First-principles data

Compound	Symmetry	lab value	Theory	Volume per atom [A^3/atom]
Pd-Zn-In compound Pd6ZnIn5	C2/m, #12	-	MACE-MPA-0 (machine-learned potential)	17
zirconium nickel germanide ZrNiGe	P4/nmm, #129	-	SevenNet-0 (machine-learned potential)	16
Mn-Fe-Co-Ga compound MnFeCo6Ga4	I4/mmm, #139	-	PET-OMat-S (machine-learned potential)	12
HfTiNi2GaBi	Fdd2	-	HSE06	17
AlGa3TeS2Se	Cm	-	rev-vdW-DF2	25
ordered Cs0.25Li0.75Ta0.75Nb0.25S3	R-3, #148	-	r2SCAN	20
Na2HgF4	C2/m	-	r2SCAN	15
ordered TiMnCoSn0.25Ge0.75	P-43m, #215	-	r2SCAN	12
ZrRb2Br5Cl	I4mm, #107	-	MS1	36
ordered In0.25Al0.75Sb0.25As0.75	P1, #1	-	PBEsol	26
Ge2PtS2Te2	C2/m, #12	-	HSE06+D3	24
holmium copper arsenide HoCuAs2	P4/nmm, #129	volume = 18.34 Å³/atom (diffraction)	r2SCAN	18